First-principles data

With HSE06, we obtain for an atomically thin sheet of GeBi2Te4 (two layers, turned 180°, Te over Te) (remark: doubtful: the step to a band edge, which was taken from another method's bands, may not hold here) a calculated bandgap of 0.00 eV.

Calculations on an atomically thin sheet of GaSe (two layers, parallel, Se over Ga) with HSE06 yield a calculated bandgap of 2.52 eV.

With HSE06@PBE, we obtain for WMoO6 in P4mm (1 + 1 superlattice) a calculated bandgap of 1.80 eV.

With PBE+D3(BJ), we obtain for an atomically thin sheet of SnS2 (two layers, parallel, S over S) a calculated bandgap of 1.50 eV.

With HSE03, we obtain for an atomically thin sheet of Sb2SSeTe a calculated bandgap of 1.15 eV.

As measured, Ga2PAs (alloy, F-43m) has a band gap of 2.0 eV (300 K). With PBE+D3, we obtain for CuAu-ordered Ga2PAs in P-4m2 a calculated bandgap of 1.11 eV.

With HSE06, we obtain for an atomically thin sheet of Y2Te2Se (two layers, turned 180°, Te over Te) a calculated bandgap of 1.24 eV.

Calculations on an atomically thin sheet of Al2ZnS4 (two layers, turned 180°, S over S) with PBE+D3(BJ) yield a calculated bandgap of 0.00 eV.

Calculations on In3As2Sb in P3m1 with PBE0 yield a calculated bandgap of 0.67 eV.

With RPBE, we obtain for K2SeBr3Cl3 in R3m (1 + 1 superlattice) a calculated bandgap of 2.11 eV.

Calculations on Sn2WZrSe8 in C2/m with HSE03 yield a calculated bandgap of 0.00 eV.

Experimentally, MoSSe (Janus 1H monolayer, P3m1) has an optical gap of 1.75 eV (monolayer, 77 K, photoluminescence). With LAK, we obtain for 3R-MoSSe in R3m a calculated bandgap of 0.85 eV.

With HSE06@PBE, we obtain for Zr2SrBaO6 in P4/mmm a calculated bandgap of 5.14 eV.

Calculations on an atomically thin sheet of GaTe (two layers, parallel, Te over Te) with PBE+D3(BJ) yield a calculated bandgap of 1.12 eV.

Experiment gives Si0.5Ge0.5 (alloy, amorphous) an optical gap of 1.43 eV (film, hydrogenated a-Si,Ge:H, about 50 at.% Ge, magnetron sputtered, Tauc plot). With PBE, we obtain for zinc-blende SiGe in F-43m (1 + 1 superlattice) a calculated bandgap of 0.61 eV.

Calculations on SnSiO4 in Pmn21 with HSE06@PBE yield a calculated bandgap of 3.88 eV.